Simulation summary

At the r2SCAN+rVV10 level, tetragonal In$_{2}$Zr (#141) shows a volume of 22 Å³ per atom.
At the G0W0@r2SCAN level, tetragonal MgO$_{6}$Sr$_{2}$Te (#87) (gap: G0W0) shows a calculated least direct gap by G0W0, before the exciton of 5.60 eV.
At the r2SCAN+D4 level, the alpha-Zr (10-13) surface shows a surface energy of 2.0 J/m². In the lab, Zr (α (hcp), P63/mmc) shows a mean surface energy of 1.9 J/m².
At the HSE06+D3 level, orthorhombic InS$_{3}$Sm (#62) shows a formation energy of -1.6 eV per atom.
According to r2SCAN+U, cubic ordered Ba$_{0.5}$Sr$_{0.5}$MnO$_{3}$ (#225) has a formation energy of -2.4 eV per atom.
According to DFT-r2SCAN, orthorhombic B$_{6}$NaSi (#64) has a calculated band gap of 2.3 eV.
According to DFT-r2SCAN, cubic LiPtSc (#216) has a calculated band gap of 0.0 eV.
At the DFT-r2SCAN level, Mn3CoB4 (Imm2) shows a density of 6.69 g/cm³, an energy above competing phases of 37 meV/atom, a cohesive energy of 5.28 eV/atom and a states at Fermi level of 0.32 per eV per atom.
According to DFT-r2SCAN, tetragonal BPd$_{2}$ (#136) has a density of 9.55 g/cm³, an energy above competing phases of 23 meV/atom, a cohesive energy of 5.05 eV/atom and a states at Fermi level of 0.27 per eV per atom. Experimentally, BPd2 (orthorhombic, Pnnm) has a density of 9.93 g/cm³ (theoretical density from lattice).
At the r2SCAN+rVV10 level, D024 ZrPd3 (P63/mmc) shows a shear modulus of 89 GPa and a Young's modulus of 233 GPa.
At the r2SCANh level, rhombohedral Cs$_{3}$Ge$_{3}$Hf$_{3}$O$_{16}$Sb (#160) shows a volume of 21 Å³ per atom.
According to r2SCAN's bands fitted to HSE06's (with spin-orbit coupling), Mg3CdSb8 (C222) (temperature: 600, bands: hse06, carriers: electrons, doping: 19) has a band gap of the bands used, in HSE06 with spin-orbit coupling of 1.22 eV.
At the DFT-HSE06 level, AgNbO3 (R3c) shows a calculated least direct gap of 3.56 eV. Experiment gives AgNbO3 (Pbcm) a band gap of 2.8 eV (polycrystal, UV-vis absorption).
According to r2SCAN+U, trigonal As$_{2}$NiO$_{6}$ (#162) has a strongest infrared line of 556 cm⁻¹, a strength of the strongest infrared line of 2814 km/mol per formula unit, a strength per volume of all the infrared lines of 68.28 km/mol per Å³, a share of the strongest infrared line in the strength of all of 47 % and a highest vibration at Γ, without the longitudinal shift of 751 cm⁻¹.
According to r2SCAN+U, TiGeVO6 (Pna21) has a calculated least direct gap of 1.23 eV.
According to DFT-r2SCAN, the trigonal HfNOTeY (01-12) surface (#164) has a surface energy of 0.6 J/m².
According to r2SCAN+U, monoclinic Cu$_{2}$LuO$_{4}$ (#15) has a bulk modulus of 181 GPa.
At the DFT-r2SCAN level, the (21-30) surface of Al3Si9O3N13 (P63/m) (remark: may be polar) shows a surface energy of 2.5 J/m².
At the r2SCAN+U level, tetragonal MgO$_{2}$V (#99) shows a shear modulus of 113 GPa and a Young's modulus of 279 GPa.
According to Boltzmann equation in r2SCAN, monoclinic Al$_{4}$La$_{2}$O$_{15}$Sr$_{6}$ (#9) (temperature: 300) has a mean width of the phonons, as a share of their frequency, in r2SCAN at 300 K of 5.0 % and a share of the lattice thermal conductivity that is tunnelling between modes in r2SCAN at 300 K of 63 %.
According to r2SCAN, for the best-conducting or the mean polarisation, orthorhombic Ca$_{2}$NaNb$_{4}$O$_{12}$Sr (#59) has an energy of the lowest plasmon for the best-conducting or the mean polarisation of 2.00 eV.
At the DFT-r2SCAN level, orthorhombic AuGe (#65) shows a volume of 20 Å³ per atom.
At the DFT-HSE06 level, tetragonal N$_{2}$O$_{5}$Zr$_{4}$ (#108) shows a net magnetic moment of 0.0 μB per atom.
According to DFT-r2SCAN, tetragonal MgNOTi (#123) has a volume of 10 Å³ per atom.